DFT results

Zr4TiPt (Amm2, orthorhombic) | r2SCAN | theoretical band-gap energy: 0.00 eV
BaZn2AlSn (I4mm, tetragonal), (100) facet, thickness t = 11.5 Å | HSE06 | theoretical band-gap energy: 0.00 eV
LaTaSi3, (11-20) film, about 9 Å thick (on the ordered crystal's own axes), with Sn for the outermost Si | HISS | theoretical band-gap energy: 0.00 eV
Mg6RhAg (I4/mmm, tetragonal) | sX-LDA | theoretical band-gap energy: 0.00 eV
Sc5Ni4Zn (P4/mmm, tetragonal), (101) facet, thickness t = 12.4 Å | PBEsol | theoretical band-gap energy: 0.00 eV
MnAuZn2 (I-4m2, tetragonal), (100) facet, thickness t = 4.0 Å | HSE12s | theoretical band-gap energy: 0.00 eV
Co4PdNi (P-6m2, hexagonal) | PBEsol+SOC | theoretical band-gap energy: 0.00 eV
PbCd3S4 (Cm, monoclinic) | GLLB-SC | theoretical band-gap energy: 2.45 eV
PbFCl-type PbFI, ultrathin sheet, number of layers: 1 | HSE06 | theoretical band-gap energy: 3.21 eV
Bi2YInO6 (Pc, monoclinic) | TPSSh | theoretical band-gap energy: 3.83 eV
Ag2Cr2TiSe6 (P-31m), (10-10) surface, 16.3 Å film | HSEsol | theoretical band-gap energy: 0.45 eV
PbSb2O6-type MnSb2O6, (11-20) facet, thickness t = 5.2 Å | HSE06 (remark: doubtful: the cell's symmetry or starting geometry may have kept it from a lower structure) | theoretical band-gap energy: 1.00 eV [experimental value: MnSb2O6 (P321): band gap 1.78 eV (nanostructure, photoacoustic spectroscopy)]
Li2Sn3PbCl10 (P1, triclinic) | LDA | theoretical band-gap energy: 2.46 eV
CoRh4PtNi2 (Cm, monoclinic) | r2SCAN | theoretical band-gap energy: 0.00 eV
Fe3Co2Ni (P3m1, trigonal), (11-20) facet, thickness t = 6.1 Å | HSE06 (remark: not the ground state) | theoretical band-gap energy: 0.00 eV
ScAu4 (I4/m, tetragonal) | HSE06 | theoretical band-gap energy: 0.00 eV
Ba5ZnIn2 (Pbam, orthorhombic), (010) facet, thickness t = 7.1 Å | HSE06 | theoretical band-gap energy: 0.00 eV
Hf2ZrNbN4 (I-4m2), (100) surface, 9.0 Å film | HSE06 | theoretical band-gap energy: 0.00 eV
Ag7Cu3 (P4/mmm, tetragonal), (110) facet, thickness t = 6.0 Å | HSE06 | theoretical band-gap energy: 0.00 eV
LaTi2Ga4 (I4/mmm, tetragonal), (100) facet, thickness t = 6.8 Å | HSE06 | theoretical band-gap energy: 0.00 eV
CaPt2GeSi (P4/nmm, tetragonal), (100) facet, thickness t = 8.5 Å | HSE06 | theoretical band-gap energy: 0.00 eV
Sc5Co4Ga (P4/mmm, tetragonal), (110) facet, thickness t = 4.4 Å | PBEsol+DMFT | theoretical band-gap energy: 0.00 eV
ZnGa4Al5 (P2/m, monoclinic) | HSEsol | theoretical band-gap energy: 0.00 eV
HfTiSe4 (Imma, orthorhombic), (110) facet, thickness t = 10.3 Å | HISS | theoretical band-gap energy: 1.26 eV
ZrTaN3 (Pnma, orthorhombic) | HLE17 | theoretical band-gap energy: 0.18 eV
Ga6AlInSe4S4 (Cm, monoclinic) | r2SCAN+D3(BJ) | theoretical band-gap energy: 1.62 eV
Cs2MgCl4 (I4/mmm, tetragonal), (100) facet, thickness t = 12.6 Å | MVS | theoretical band-gap energy: 5.42 eV
RuPt2Ni2Al5 (P4mm, tetragonal), (110) facet, thickness t = 4.2 Å | HSE06 | theoretical band-gap energy: 0.00 eV
Ag4ZnCdAl2Te8 (C2) | HSE06 | theoretical band-gap energy: 0.00 eV
Mn3Ga2Al2 (C2/m, monoclinic), (100) facet, thickness t = 12.1 Å | HSE06 | theoretical band-gap energy: 0.00 eV
MnFeAl2 (Cmcm), (110) surface, 8.1 Å film | PBEsol+DMFT | theoretical band-gap energy: 0.00 eV
Ti6CSb2 (Fm-3m, cubic), (111) facet, thickness t = 19.1 Å | HSE06 | theoretical band-gap energy: 0.00 eV